DFT results

Crystal & Symmetry & Case & Functional & Remark & Mean atomic volume [Å3/atom] & measured \\
\hline
rubidium hydroxide & #63 & +2% equibiaxial strain in (001) & revPBE & doubtful: it relaxed to a cell whose proportions differ from the given one's by over 8% & 21.7 & - \\
antimony trisulfide & #12 & -1.5% equibiaxial strain in (001) & MACE-MPA-0+D3(BJ) (machine-learned potential) & - & 24.0 & unstrained Sb2S3 (Pnma): volume = 24.37 Å³/atom (diffraction) \\
K2CoAs2O7 & #113 & - & PBE+U & - & 17.1 & - \\
HfW2TiO8 & #47 & - & r2SCAN & - & 11.4 & - \\
triiron aluminide & #225 & P = 10 GPa & WC & - & 10.9 & - \\
WMoS4 & #187 & +4.5% equibiaxial strain in (0001) & LDA & - & 18.2 & - \\
Pb3SnS2Se2 & #47 & - & PBE & - & 28.1 & - \\
Pb2SeTe & #26 & - & PBEsol & - & 32.1 & - \\
CsSnIBr2 & P4/mmm & +1% uniaxial strain along [110] & PBEsol & - & 41.4 & - \\
SmYFe8B2 & #191 & - & PBE & - & 13.1 & - \\
titanium monosilicide & #65 & - & PET-OMat-S (machine-learned potential) & - & 14.6 & - \\
Ge3Sn & #156 & - & PET-OMAD-S (machine-learned potential) & - & 25.6 & - \\
zinc-blende ZnS & F-43m & - & PBEsol & - & 19.1 & volume = 19.09 Å³/atom (diffraction) \\
scandium tantalate & #36 & P = 6 GPa & PBEsol & - & 11.9 & - \\
NaLiHg & #187 & - & r2SCAN & - & 23.2 & - \\
InScZnO4 & R3m & - & MACE-MPA-0+D3(BJ) (machine-learned potential) & - & 12.8 & - \\
L12 Pd3Pt & - & - & SevenNet-l3i5 (machine-learned potential) & - & 15.5 & - \\
Y3AlAs4 & #156 & P = 8 GPa & PET-OMAD-S (machine-learned potential) & doubtful: the cell's symmetry or starting geometry may have kept it from a lower structure & 25.0 & - \\
HgMnSe2 & #156 & - & PBEsol & - & 26.5 & - \\
Al2In2BiAs2Sb & Pmm2 & -1% uniaxial strain along [010] & PBE+D3 & - & 29.4 & - \\
löllingite (iron diarsenide) & - & - & vdW-DF & - & 16.6 & volume = 15.19 Å³/atom (diffraction) \\
YMo4N5 & P4/mmm & +1.5% uniaxial strain along [001] & PBEsol & - & 17.6 & - \\
RuTiCN & #186 & P = 4 GPa & r2SCAN & - & 10.4 & - \\
alpha-manganese sulfide & #225 & +1.2% equibiaxial strain in (001) & PBE & not the ground state & 16.9 & unstrained MnS (Fm-3m): volume = 17.82 Å³/atom (diffraction) \\